Simulation summary

Compound & Symmetry & System & Method & Remark & ω_max(Γ) [cm^-1] & experiment \\
\hline
Sc2Se3 & Immm & +0.5% uniaxial strain along [010] & PET-OMat-S (machine-learned potential) & without LO-TO splitting & 267 & - \\
CaBe5P4 & No. 164 & - & PET-OMat-S (machine-learned potential) & without LO-TO splitting & 546 & - \\
ZnTe & No. 186 & - & DFT-PBEsol & without LO-TO splitting & 203 & ZnTe (zinc blende, F-43m): highest zone-centre phonon = 177 cm⁻¹ (single crystal, 300 K, off-resonance Raman) \\
In3N2As & No. 156 & - & MACE-MPA-0 (machine-learned potential) & without LO-TO splitting & 509 & - \\
CaYLiS3 & C2/m & - & DFT-PBEsol & without LO-TO splitting & 416 & - \\
Nb5Cu & Cmmm & - & DFT-r2SCAN & without LO-TO splitting & 238 & - \\
Zr2InMg & No. 123 & - & DFT-PBEsol & without LO-TO splitting & 245 & - \\
CsCl-type PdCu & - & -0.5% biaxial strain in the (111) plane & HISS & without LO-TO splitting & 216 & - \\
OII-HfO2 & - & +1.2% biaxial strain in the (001) plane & DFT-r2SCAN & without LO-TO splitting & 701 & unstrained HfO2 (P21/c): highest zone-centre phonon = 773 cm⁻¹ (Raman scattering) \\
RbCdSbBr3Cl3 & No. 1 & +0.8% uniaxial strain along [100] & DFT-r2SCAN & without LO-TO splitting & 227 & - \\
atokite (Pd3Sn) & - & +1.2% biaxial strain in the (001) plane & vdW-DF2 & without LO-TO splitting & 157 & - \\
IrRhZnAl & F-43m & - & DFT-PBEsol & without LO-TO splitting & 313 & - \\